Calculated properties

Crystal & Symmetry & Functional & Remark & Volume [Å3/atom] & measured \\
\hline
CeIn$_{5}$Rh & P4/mmm & r2SCANh & - & 24 & - \\
cotunnite-type Cl$_{2}$Sn & - & MS2 & - & 27 & volume = 26.49 Å³/atom (diffraction) \\
SeO2 & P42/mbc & optB88-vdW & - & 15 & volume = 14.65 Å³/atom (173 K, diffraction) \\
CSnZr$_{2}$ MAX phase & P6$_{3}$/mmc & vdW-DF-cx & - & 18 & - \\
B2 LuPd & - & HSE06+D3 & - & 19 & volume = 20.04 Å³/atom (diffraction) \\
CsNbB2O6 & Pmn21 & rVV10 & - & 15 & volume = 14.58 Å³/atom (diffraction) \\
Pd2ZrSn & Fm-3m & B3LYP & - & 19 & - \\
D03 Fe$_{3}$Si & - & revTPSS & - & 11 & volume = 11.34 Å³/atom (diffraction) \\
perovskite CuF$_{3}$K & I4/mcm & MS2 & - & 14 & volume = 13.49 Å³/atom (diffraction) \\
C15 V$_{2}$Zr & - & SCAN & - & 17 & volume = 17.15 Å³/atom (diffraction) \\
antifluorite GeMg$_{2}$ & Fm-3m & r2SCAN-L & - & 21 & - \\
Ba$_{2}$ClCsS$_{4}$Sn & P2$_{1}$/c & revPBE+D3 & - & 31 & volume = 30.44 Å³/atom (153 K, diffraction) \\
AgNbO3 & Pbcm & rev-vdW-DF2 & - & 12 & volume = 12.15 Å³/atom (292 K, diffraction) \\
Ce$_{7}$Ni$_{3}$ & P6$_{3}$mc & PBE+D3 & it relaxed far from the starting structure & 22 & - \\
tetragonal ClLaO & P4/nmm & DFT-r2SCAN & - & 20 & volume = 19.47 Å³/atom (293 K, diffraction) \\
Au$_{2}$V & Cmcm & revTPSS & - & 16 & volume = 15.93 Å³/atom (diffraction) \\